{"compound": "ordered InP0.5As0.5", "space_group": "P-4m2", "system": "neutral In vacancy (V_In), supercell of 32 atoms", "method": "DFT (PBE)", "remark": "doubtful: the moment doesn't fit the electron count, so bands are partly filled on this k-mesh", "total spin moment per cell [Bohr magnetons]": 1.889, "maximum local spin moment [Bohr magnetons]": 0.161}
{"compound": "LaAu intermetallic", "space_group": "Cmcm", "system": "(010) slab, 17.0 Å thick film", "method": "DFT (r2SCAN)", "surface energy σ [J/m2]": 0.79}
{"compound": "double perovskite caesium silver indium bromide", "space_group": "Fm-3m", "method": "hybrid DFT (HSE06)", "computed band gap Eg [eV]": 1.17, "experimental value": "optical gap = 2.36 eV (powder, diffuse reflectance)"}
{"compound": "ordered PbS0.75Se0.25", "space_group": "R-3m", "method": "DFT (PBE)", "cell volume per atom [Å^3/atom]": 27.7}
{"compound": "lithium niobium bismuth oxide Li2NbBiO6", "space_group": "R3", "system": "Ti atom occupying a Nb lattice site (Ti_Nb), 1 in every 4 substituted", "method": "DFT (PBE)", "a-axis length [Å]": 5.379, "length of lattice vector c [Å]": 14.57, "avg. dopant–NN distance (6 neighbors) [Å]": 2.003, "relative variation of the volume per atom [%]": -1.060}
{"compound": "D022 niobium trialuminide", "system": "Zn atom occupying an Al lattice site (Zn_Al) (site 2 of 2), 1 in every 27 substituted", "method": "DFT (PBEsol)", "remark": "doubtful", "average DOS within approximately ±0.4 eV of the Fermi level [states/eV per atom]": 0.195}
{"compound": "potassium tin arsenide KSnAs", "system": "film, in (10-10) orientation,, ≈7 Å thick, As → Bi substitution at the outermost As sites", "method": "WC", "remark": "doubtful", "average DOS within approximately ±0.2 eV of the Fermi level [states/eV per atom]": 0.512}
{"compound": "Cu3AgSO", "space_group": "R3m", "method": "DFT (r2SCAN)", "cell volume per atom [Å^3/atom]": 16.5}